Calculated properties

Q: What does PBEsol give for NbSnC2 (R3m)?
A: The mass per unit volume is 6.511 g/cm³, the mean distance to the closest neighbouring atom is 2.099 Å, the a is 3.450 Å, the unit-cell parameter c is 17.49 Å and the average Sn-site bond length (4 nearest neighbors) is 2.184 Å.

Q: What does MACE-MPA-0 (machine-learned potential) give for MgZnO2 (No. 115) (-1.2% (001) biaxial strain)?
A: The E(ε) − E(0) is 1.170 meV per atom and the average in-plane stress (σxx + σyy)/2 (tensile > 0) is -1.318 GPa.

Task: estimate the PET-OMAD-S (machine-learned potential) result for Nb3V3GaGe (No. 146).
Answer: heat of formation -0.24 eV per atom

Q: What does PBE give for bismuth scandate (BiScO3) (No. 160)?
A: The heat of formation is -2.34 eV per atom.

Q: What does GFN1-xTB (tight binding) give for 24R-silicon carbide ((0001)-plane biaxial strain: +3%, cell clamped out of plane)?
A: The calculated Eg^dir is 2.813 eV.
Experiment gives unstrained SiC (3C, F-43m) a smallest direct gap of 6.0 eV (298 K).

Task: estimate the LDA result for wurtzite SiGe (+2.4% (0001) biaxial strain).
Answer: E(ε) − E(0) 15.22 meV per atom and average in-plane stress (σxx + σyy)/2 (tensile > 0) 4.723 GPa

Task: estimate the CHGNet 0.3.0 (machine-learned potential) result for Mn3Fe3SnGe (No. 187) (at 10 GPa).
Answer: atomic volume 11.8 Å^3/atom

Task: estimate the TPSS result for ScInAl2O6 (No. 164) (at 9 GPa).
Answer: electron effective mass 0.44 m_0

Task: estimate the r2SCAN result for HfW2TiO8 (Cmmm) (+0.5% uniaxial strain along [001]).
Answer: atomic volume 11.4 Å^3/atom

Q: What does LDA give for MgGeO2 (P4/nmm)?
A: The calculated Eg^dir is 2.190 eV.

Task: estimate the PBE result for MgZn6O7 (No. 44) ((001)-plane biaxial strain: +3%, cell clamped out of plane).
Answer: calculated Eg^dir 0.793 eV

Q: What does PET-OMat-S (machine-learned potential) give for Si2CGe (No. 156)?
A: The heat of formation is 0.34 eV per atom.

Task: estimate the SCAN result for SrAl2HfO6 (R32) (remark: doubtful).
Answer: hole conductivity effective mass (directional harmonic mean) 1.943 m_0

Task: estimate the PBEsol result for Cd3S2Se (P-3m1).
Answer: a 3.875 Å, unit-cell parameter c 9.514 Å, mass per unit volume 6.448 g/cm³, mean distance to the closest neighbouring atom 2.730 Å, distance from selenium to the closest atom in its first coordination shell 2.793 Å and longest Se–neighbour distance in the first coordination sphere 2.793 Å

Task: estimate the MACE-MPA-0 (machine-learned potential) result for Mn2Fe2N (No. 51) (+1.5% axial strain in the [010] direction).
Answer: atomic volume 10.5 Å^3/atom

Task: estimate the r2SCAN result for Ge7C (No. 215).
Answer: atomic volume 19.9 Å^3/atom

Q: What does rev-vdW-DF2 give for MoSeTe (No. 186)?
A: The calculated band-gap energy is 0.61 eV.

Q: What does PET-MAD-S 1.6 (machine-learned potential) give for CdHgTe2 (P-6m2) (started as P-6m2)?
A: The heat of formation is -0.25 eV per atom.

Task: estimate the PET-OMat-S+D3(BJ) (machine-learned potential) result for Mg3Zn3STe5 (P3m1).
Answer: atomic volume 28.7 Å^3/atom

Task: estimate the HSE06@PBE result for W4SSe7 (Pm) (+3.6% shear strain between [010] and [001]).
Answer: calculated Eg^dir 1.551 eV

Task: estimate the BLYP result for MnFeNi6 (P4/mmm).
Answer: magnetic moment per atom 1.20 Bohr magnetons per atom

Task: estimate the CHGNet 0.3.0 (machine-learned potential) result for SnSiO4 (No. 65) (+0.8% axial strain in the [100] direction).
Answer: E(ε) − E(0) 0.680 meV per atom and σ_uniaxial (tensile > 0) 2.735 GPa

Q: What does PET-OMAD-S (machine-learned potential) give for CaCdO2 (No. 123) ((001)-plane biaxial strain: +3.6%, cell clamped out of plane)?
A: The frequency of the lowest Γ-point optical mode (negative values denote imaginary frequencies) is 110.7 1/cm.

Task: estimate the HSE06@PBE result for silicon dioxide (SiO2) (No. 182) (+1.2% (0001) biaxial strain).
Answer: calculated band-gap energy 7.20 eV
Experiment gives unstrained SiO2 (phase not stated) a band gap of 9.0 eV (300 K).

Task: estimate the RPBE result for HfZr3O8 (No. 25) (remark: doubtful).
Answer: hole conductivity effective mass (directional harmonic mean) 1.732 m_0

Task: estimate the CHGNet 0.3.0 (machine-learned potential) result for silicon (Si).
Answer: atomic volume 20.4 Å^3/atom
In experiments on Si (Fd-3m), the volume is 20.02 Å³/atom (298 K, diffraction).

Q: What does LDA give for B2 NiAl (Pm-3m) (remark: without LO-TO splitting)?
A: The maximum zone-center phonon frequency (no LO-TO splitting) is 310 1/cm.

Task: estimate the MACE-MPA-0 (machine-learned potential) result for Fe (Fm-3m).
Answer: isotropic shear modulus μ (Hill approximation) 75.61 GPa, E_Hill 162.4 GPa, elastic constant C11 113.9 GPa, elastic constant C12 38.35 GPa, elastic constant C44 120.0 GPa and Poisson's ratio from the Hill-averaged bulk and shear moduli 0.074
As measured, Fe (Im-3m) has a shear modulus of 82.2 GPa (averaged from the elastic constants by Kröner's method, at room temperature, by resonant ultrasound spectroscopy, on a single crystal), a Young's modulus of 212 GPa (polycrystal, 293 K, flexural resonance) and a Poisson's ratio of 0.29 (Armco iron).

Q: What does PET-OMAD-S+D3(BJ) (machine-learned potential) give for GaAlSb2 (R3m) (-3% biaxial strain in the (0001) plane, other dimensions held)?
A: The E(ε) − E(0) is 22.15 meV per atom and the average in-plane stress (σxx + σyy)/2 (tensile > 0) is -4.523 GPa.

Q: What does GFN1-xTB (tight binding) give for TiSnPt2S8 (C2/m) (+2.4% biaxial strain in the (001) plane) (remark: doubtful: it relaxed to a cell whose proportions differ from the given one's by over 8%)?
A: The hole conductivity effective mass (directional harmonic mean) is 0.817 m_0, the E(ε) − E(0) is 4.505 meV per atom and the average in-plane stress (σxx + σyy)/2 (tensile > 0) is 1.553 GPa.

Task: estimate the AM05 result for Hg3ZnTe4 (No. 115).
Answer: frequency of the lowest Γ-point optical mode (negative values denote imaginary frequencies) 24.74 1/cm

Q: What does r2SCAN give for LaFeAl2O6 (I-42m) (remark: not the ground state)?
A: The electron effective mass is 2.18 m_0.